First-principles data

AgCu4S4 in P-3m1
functional: DFT-PBEsol
heat of formation: -0.19 eV/atom

Ti4TaC5 in I4/m, P = 10 GPa
functional: HSEsol+SOC
density of electronic states g(E) within roughly 0.2 eV on either side of the Fermi level: 0.153 states/eV per atom

AgGaSO in Pc, P1 atomic arrangement with 50% mixed pairs
functional: DFT (LDA)
hole effective mass (harmonic mean over directions): 1.114 m0
total-energy difference E − E(ordered I212121): 13.07 meV/atom

ordered Cd0.5Hg0.5S0.25Se0.5Te0.25 in Amm2
functional: DFT-HSE06
calculated Eg^dir: 0.204 eV

Fe2Pt6CuAg in Cm
functional: DFT-r2SCAN
crystallographic density Dx: 16.41 g/cm^3
mean nearest-neighbour distance: 2.631 Å
a-axis lattice constant: 12.08 Å
length of lattice vector b: 2.753 Å
length of lattice vector c: 9.015 Å
conventional unit-cell parameter β: 101.0 degrees

Ca2V3O8 in C2/m
functional: DFT-r2SCAN
largest local spin magnetic moment μ_spin: 0.866 μ_B

Na2InBiCl6 in R3
functional: DFT-HSE06
electron effective mass m*: 1.24 m0

Y2Fe2In in Cmmm, +1.6% equibiaxial strain in (010), other strain components zero
functional: vdW-DF-cx
density of electronic states g(E) within roughly 0.2 eV on either side of the Fermi level: 0.932 states/eV per atom

ordered In0.75Ga0.25Te0.5Se0.5 in R3m
functional: PET-OMat-S+D3(BJ) (machine-learned potential)
remark: without LO-TO splitting
top zone-centre optical mode: 239 cm^-1

In5MnPt6 in Immm
functional: optB88-vdW
net magnetic moment μ: 0.36 μB/atom

Ga4Al2As3Bi3 in P3m1, [11-20]–[0001] shear strain: +5.4%
functional: DFT-PBEsol
elastic strain energy: 5.932 meV/atom
τ_shear: 1.242 GPa

scheelite-type ScVO4 in I41/a, -0.5% biaxial strain in the (001) plane
functional: DFT-r2SCAN
volume per atom: 10.4 Å³ per atom
measured: unstrained ScVO4 (I41/amd): volume = 11.79 Å³/atom (296 K, diffraction)

SrFeAlSe4 in P4/nbm
functional: MACE-MPA-0 (machine-learned potential)
volume per atom: 27.2 Å³ per atom

K4BeAsP in R3m
functional: DFT-PBEsol
remark: doubtful
hole effective mass (harmonic mean over directions): 2.435 m0

MgHf2B6 in P6/mmm
functional: DFT (LDA)
density of electronic states g(E) within roughly 0.2 eV on either side of the Fermi level: 0.158 states/eV per atom

Fe6O in P-31m
functional: vdW-DF-cx
volume per atom: 10.9 Å³ per atom